First-principles data

DFT (PBE) run on trigonal PtSnS2Se2 (#156) (remark: doubtful: it includes the strain energy of another functional's geometry) finished: formation energy = -0.31 eV/atom
DFT (PBE) run on HfFe2AlSb (P4mm) finished: volume = 17.0 Å³/atom
DFT (PBEsol) run on monoclinic Ag2CuSn (#11), +2% biaxial strain in the (001) plane finished: longest distance from Ag to its first shell of neighbours = 3.057 Å, strain normal to the (001) plane = -2.999 %
DFT (PBE) run on NbMoN2 (P-6m2) finished: density of states within about 0.2 eV of the Fermi level = 0.384 states/eV per atom
PBE+D3(BJ) run on 1T-SnSe2, +0.5% uniaxial strain along [1-100] finished: energy relative to the unstrained cell = 0.152 meV/atom, uniaxial stress, positive in tension = 0.445 GPa
MACE-MPA-0 (machine-learned potential) run on rhombohedral YSc2Al2Sb5 (#160) finished: formation energy = -0.50 eV/atom
DFT (PBEsol) run on trigonal GaAlN2 (#156) finished: formation energy = -1.06 eV/atom
DFT (PBEsol) run on Sb (Pm-3m), at 1.5 GPa finished: volume = 28.1 Å³/atom [measured: Sb (Pm-3m) at ambient pressure: volume 31.55 Å³/atom (diffraction)]
DFT (PBEsol) run on tetragonal HfTaC2 (#123) finished: lowest optical phonon at the zone centre (negative if imaginary) = 165.1 cm⁻¹
DFT (PBEsol) run on cubic CrRu2Si (#225) (remark: not the ground state; doubtful) finished: density of states within about 0.2 eV of the Fermi level = 0.377 states/eV per atom, spin polarisation near the Fermi level = 96.45 %
DFT-LDA run on Sb2Se2Te, sheet, +1.5% biaxial strain in its plane (remark: doubtful) finished: electron affinity = 5.08 eV
hybrid DFT (HSE06) run on MgHfO3 (P4mm) finished: theoretical band gap = 3.57 eV
DFT (PBEsol) run on rhombohedral Pb5S3Se2 (#166) finished: lattice constant a = 4.230 Å, lattice constant c = 51.81 Å, density = 8.005 g/cm³, mean distance to the nearest neighbour = 2.983 Å
DFT (r2SCAN) run on orthorhombic GeBi2SeTe3 (#44), at 3 GPa finished: lattice constant a = 5.966 Å, lattice constant b = 6.073 Å, lattice constant c = 11.90 Å, density = 7.337 g/cm³, mean distance to the nearest neighbour = 2.811 Å, mean distance from the Bi site to its 6 nearest neighbours = 3.045 Å
DFT (PBEsol) run on trigonal NiCuAl (#156) finished: density = 6.846 g/cm³, mean distance to the nearest neighbour = 2.458 Å, lattice constant a = 2.648 Å, lattice constant c = 5.959 Å, mean distance from the Ni site to its 12 nearest neighbours = 2.560 Å
PET-OMat-S (machine-learned potential) run on Hg7Se2Te5 (R3m) finished: shear modulus (Hill average) = 14.21 GPa, Young's modulus (Hill average) = 37.41 GPa, elastic constant C11 = 57.05 GPa, elastic constant C12 = 22.84 GPa, elastic constant C13 = 21.33 GPa, elastic constant C33 = 60.93 GPa